r2SCAN+DMFT at 600 K predicts that Ti2O3 in C2/c, no. 15 (double counting: following, bands: r2scan, kelvin: 600) has a proportion of the DMFT states at the poorer bandgap edge belonging to one kind of magnetic ion of 0.00 %.
DFT (r2SCAN) gives CaSiAs2S6 in R-3, no. 148 a D_calc of 3.26 g/cm³, an energy relative to the most stable decomposition products of 130 meV/atom and a cohesive energy E_c of 3.71 eV/atom.
DFT (r2SCAN) predicts that ZrVGe2 in P21/m, no. 11 has a net magnetic moment μ of 0.0 μ_B/atom.
DFT (r2SCAN) gives CuCrSnSe4 in Imma, no. 74 a ΔE_f of -0.6 eV/atom.
r2SCAN+rVV10 gives Sn2MoO4 in P21/c, no. 14 a net magnetic moment μ of 0.0 μ_B/atom.
r2SCAN+rVV10 gives GaSnTaS5 in P1, no. 1 a D_calc of 4.87 g/cm³, an energy relative to the most stable decomposition products of 46 meV/atom, a cohesive energy E_c of 4.61 eV/atom and an electronic DOS g(E_F) of 0.18 per eV per atom.
DFT (r2SCAN) predicts that La2YCuO5 in C2/m, no. 12 has a ΔE_f of -3.1 eV/atom.
hybrid DFT (HSE06) predicts that Cu4VO4 in P21/m, no. 11 has an atomic volume of 11 Å3/atom.
DFT (r2SCAN) gives a Na2HgZnBr4(101) slab in I-42m, no. 121 an E_surf of 0.0 J m-2.
DFT (r2SCAN) gives a Zr4RuSi4(001) slab in C2/m, no. 12 an E_surf of 1.9 J m-2.
DFT (r2SCAN) predicts that TiV2Al in F-43m, no. 216 has a K_0 of 125 GPa.
r2SCAN+U predicts that SrO2 in I4/mmm, no. 139 has an atomic volume of 14 Å3/atom. As measured, it has a volume of 13.76 Å³/atom (diffraction).
DFT (r2SCAN) predicts that Co3Ru in P-6m2, no. 187 has a D_calc of 9.97 g/cm³, an energy relative to the most stable decomposition products of 150 meV/atom, a cohesive energy E_c of 4.97 eV/atom and an electronic DOS g(E_F) of 0.63 per eV per atom.
DFT (r2SCAN) predicts that Y2ZnGeO6 in C2, no. 5 has a D_calc of 5.49 g/cm³, an energy relative to the most stable decomposition products of 24 meV/atom and a cohesive energy E_c of 5.91 eV/atom.
r2SCAN+rVV10 gives MgNi5As4 in Amm2 a ΔE_f of -0.3 eV/atom.
DFT (r2SCAN) predicts that Ta2Re2OsIn in P-3m1, no. 164 has a D_calc of 17.62 g/cm³, a cohesive energy E_c of 7.06 eV/atom and an electronic DOS g(E_F) of 0.683 per eV per atom.